According to GGA-PBEsol, rhombohedral Mg3CdPt6Si2 [R3m, #160] has a theoretical band gap of 0.00 eV.
According to r²SCAN, the (100) surface of CdVO3 [Pnma] (14.3 Å film) has a net magnetic moment of 0.20 μB/atom.
At the r²SCAN level, the Sn_Al defect in cubic CoNiCuAl [F-43m, #216] (substituted fraction x = 1/8) shows a substitution energy of 1.19 eV.
At the AM05 level, the S_i^× defect in monoclinic Ba4Bi2S [C2/m, #12] (28 atoms per supercell, pure elements as reference) (remark: doubtful: it includes the strain energy of another functional's geometry) shows a formation energy of -1.90 eV.
At the DD-RSH-CAM level, CsRbAuP [Amm2] shows a theoretical widest gap near the Fermi level of 1.739 eV and a theoretical gap between filled and empty levels of 1.739 eV.
According to r²SCAN+rVV10, omega-phase titanium has a volume of 16.9 Å³/atom. When Ti (P63/mmc) is measured, the volume is 17.64 Å³/atom (diffraction).
According to vdW-DF2, a (101)-oriented surface of tetragonal U2O2Te [I4/mmm, #139] (3.7 Å thick layer) (remark: doubtful) has a work function of 2.98 eV.
At the TM level, a neutral O vacancy (next to 1 Ta and 1 Ti) in Sr3Ta2TiO9 [P-3m1] (30-atom cell, from the pure elements) (remark: doubtful: it includes the strain energy of another functional's geometry) shows a formation energy of 6.55 eV.
At the HSE level, a neutral S vacancy (next to 2 In, 1 Mg and 1 Sn) in MgSnIn4S8 [R3m] (28-atom cell, from the pure elements) (remark: doubtful: it includes the strain energy of another functional's geometry) shows a formation energy of 1.63 eV.
According to r²SCAN, the (11-20) surface of CdZn4S2Te3 [R3m] (8.3 Å film) has an electron affinity of 3.58 eV.
According to HSE, a (110)-oriented surface of tetragonal AgIn2Sn2 [I4mm, #107] (11.5 Å thick layer) has a theoretical band gap of 0.00 eV.
At the GAM level, a (11-20)-oriented surface of hexagonal V4AuCuC2 [P-6m2, #187] (7.2 Å thick layer) shows a density of states within about 0.2 eV of the Fermi level of 0.949 states/eV per atom.
According to mBEEF, rhombohedral HgZn3S3Se [R3m, #160] has a theoretical widest gap near the Fermi level of 1.149 eV and a theoretical gap between filled and empty levels of 1.149 eV.
At the HISS level, triclinic Ca3Pd2Sn3 [P-1, #2] shows a density of states within about 0.4 eV of the Fermi level of 0.306 states/eV per atom.
According to HSE, the V_Mn^× defect (site 3 of 4) in trigonal Nb3WMn8 [P3m1, #156] (cell size N_atoms = 36) has a density of states within about 0.4 eV of the Fermi level of 0.794 states/eV per atom.
According to revTPSS, a (11-20)-oriented surface of hexagonal lead(II) sulfide (PbS) [P63/mmc, #194] (12.2 Å thick layer) has an ionization energy of 4.28 eV. Measurements on PbS (Fm-3m) find an ionisation energy of 5 eV (photoemission threshold).
According to r²SCAN, PdAu14In [Amm2] has a density of states within about 0.4 eV of the Fermi level of 0.272 states/eV per atom.
According to BEEF-vdW, tetragonal MgCu2GeSe4 [I-42m, #121] has a theoretical band gap of 0.28 eV.
According to GGA-PBEsol, orthorhombic Co2Pt2Cu5 [Imm2, #44] has a net magnetic moment of 0.44 μB/atom.
According to MACE-MPA-0 (machine-learned potential), tetragonal YZr4Ru5 [P4/mmm, #123] has a lowest optical phonon at the zone centre (negative if imaginary) of 49.03 cm⁻¹.
At the PET-OMat-S (machine-learned potential) level, a (10-10)-oriented surface of hexagonal MnFeSi [P-62m, #189] (16.4 Å thick layer) shows a surface energy of 2.32 J/m2.
According to HSE, the Bi_Se defect in rhombohedral SrLaAsSe [R3m, #160] (substituted fraction x = 1/7) (remark: doubtful: it includes the strain energy of another functional's geometry) has a substitution energy of 3.61 eV.
At the r²SCAN level, the V_Pt^× defect in cubic MgPtCu4 [F-43m, #216] (24 atoms per supercell, pure elements as reference) shows a formation energy of 2.30 eV.
According to HSE, the P_Te defect (next to 4 Ag and 2 Bi) in monoclinic Ag3BiTe4 [C2/m, #12] (substituted fraction x = 1/12) has a density of states within about 0.4 eV of the Fermi level of 0.384 states/eV per atom.